Simulation summary

When FeNiO$_{3}$ (iron nickel oxide) (R-3) is calculated with PBEsol (remark: doubtful), the ΔE$_{f}$ is -1.13 eV atom⁻¹. When In2B3As4Sb (Cm) is calculated with r2SCAN, the average distance from the B site to its 4 nearest neighbors is 2.178 Å. When Cu$_{4}$Zn$_{3}$Al intermetallic (I4/mmm) is calculated with HSE06, the ΔE$_{f}$ is -0.16 eV atom⁻¹. We ran MS0 on molybdenum diselenide (MoSe$_{2}$) (Pnnm) and found that its electronic DOS in a window of about ±0.2 eV centered on the Fermi energy is 0.344 states/eV per atom. When Re$_{2}$MoS$_{5}$Se (Cm) is calculated with rVV10, the volume is 19.0 Å^3/atom. We ran PBEsol on Cu$_{4}$SiGeS$_{4}$Te$_{2}$ (Cm) and found that its ΔE$_{f}$ is -0.29 eV atom⁻¹. We ran MS2 on beta-tungsten (+2.4% biaxial strain in (110), no Poisson relaxation) and found that its electronic DOS in a window of about ±0.2 eV centered on the Fermi energy is 0.323 states/eV per atom. When Zn2OSe (I-42d) is calculated with TPSSh, the volume is 16.6 Å^3/atom. When B1 zirconium carbide (uniaxially strained by +2% along [111], zero transverse strain) is calculated with rev-vdW-DF2, the electronic DOS in a window of about ±0.2 eV centered on the Fermi energy is 0.153 states/eV per atom, the average Fermi velocity is 5.384 10⁵ m/s, the strain energy per atom is 7.030 meV per atom and the uniaxial tensile stress (negative in compression) is 8.607 GPa. When wurtzite aluminum phosphide (P6$_{3}$mc) (ε$_{biax}$ = +1.6% in the (0001) plane) is calculated with HSE06, the calculated lowest direct band-gap energy E$_{dir}$ is 2.929 eV. In experiments on unstrained AlP (F-43m), the smallest direct gap is 3.6 eV (298 K). We ran r2SCAN on Na$_{2}$SnTeO$_{6}$ (R3) and found that its volume is 13.0 Å^3/atom. Measurements on Na2SnTeO6 (P21/c) find a volume of 11.35 Å³/atom (diffraction). When SnPbGe$_{4}$S$_{2}$Te$_{4}$ (Cm) (ε$_{biax}$ = +1.5% in the (001) plane) is calculated with optB88-vdW, the calculated VBM–CBM gap is 0.51 eV. When Pd$_{5}$Sn intermetallic (R32) is calculated with PBEsol (remark: without LO-TO splitting), the highest-frequency Γ mode without LO–TO splitting is 211 cm⁻¹. We ran revTPSS on Sc2GaAl2N5 (I-4m2) and found that its direction-averaged hole mass m$_{h}$ (harmonic mean) is 1.285 mₑ. When MgCd$_{3}$SeTe$_{3}$ (Amm2) is calculated with PET-OMat-S (machine-learned potential), the volume is 34.2 Å^3/atom. We ran r2SCAN on Mn₂YGe₂ (I4/mmm) and found that its net magnetic moment μ is 1.49 Bohr magnetons per atom. We ran HSE06 on HfV$_{2}$In$_{4}$ intermetallic (I4/mmm) and found that its electronic DOS in a window of about ±0.4 eV centered on the Fermi energy is 0.417 states/eV per atom. We ran GW (G0W0@r2SCAN) on TiIrCdAl intermetallic (F-43m) and found that its calculated VBM–CBM gap is 0.61 eV. We ran HSE06 on Na$_{2}$SrPbCl$_{6}$ (sodium strontium lead chloride) (R3) and found that its calculated lowest direct band-gap energy E$_{dir}$ is 5.376 eV. We ran PBEsol on SnGeO$_{4}$ (Pmmm) and found that its calculated VBM–CBM gap is 0.73 eV. When HfTi$_{2}$Ru$_{3}$Al$_{6}$ intermetallic (Imm2) is calculated with HSE06, the calculated VBM–CBM gap is 0.71 eV. We ran MACE-MPA-0 (machine-learned potential) on Mo$_{3}$PdSe$_{8}$ (molybdenum palladium selenide) (R-3) and found that its min. optical phonon freq. at Γ (imag. as negative) is 40.83 cm⁻¹. We ran r2SCAN on NaZnCdGaO$_{4}$ (I-4) and found that its electron effective mass is 0.25 mₑ. We ran HSE03 on PtRh$_{2}$Zn intermetallic (Cmmm) and found that its volume is 14.0 Å^3/atom. When GaAlN$_{2}$ (gallium aluminum nitride) (Pmn2$_{1}$) is calculated with HSE06+BSE, the index of refraction at 589 nm (excitons included) is 2.305. When MgHfIrGa intermetallic (F-43m) is calculated with HSE06, the volume is 16.2 Å^3/atom. We ran OFR2 on FeC$_{2}$N$_{2}$S$_{2}$ (C2/m) (remark: not the ground state; doubtful: it includes the strain energy of another functional's geometry) and found that its ΔE$_{f}$ is 0.14 eV atom⁻¹. We ran r2SCAN on Ta$_{3}$In intermetallic (P4/mmm) (ε_[001] = +2.4%, uniaxial) and found that its unit cell dimension a is 3.407 Å, its c-axis lattice parameter is 6.505 Å, its ρ$_{calc}$ is 14.46 g/cm^3, its nearest-neighbor distance averaged over all atoms is 2.868 Å, its shortest In nearest-neighbour distance is 2.993 Å and its maximum first-shell bond length around indium is 3.407 Å. We ran r2SCAN on Al3NAs2 (I-4m2) (+1.5% uniaxial strain along [110]) and found that its average transverse strain is -0.483 %. We ran r2SCAN on h-TiAl$_{2}$ (sheared by +2.25% between the [100] and [001] axes) and found that its nearest-neighbor distance averaged over all atoms is 2.721 Å, its shortest Ti nearest-neighbour distance is 2.720 Å and its maximum first-shell bond length around titanium is 2.989 Å. We ran LDA on germanium dioxide (GeO$_{2}$) (Pna2$_{1}$) (ε_[100] = -1%, uniaxial) and found that its volume is 14.4 Å^3/atom. Experimentally, unstrained GeO2 (P42/mnm) has a volume of 9.21 Å³/atom (diffraction). We ran BEEF-vdW on ReRh$_{2}$ intermetallic (Cmcm) (ε$_{biax}$ = +1% in the (010) plane) and found that its volume is 14.5 Å^3/atom.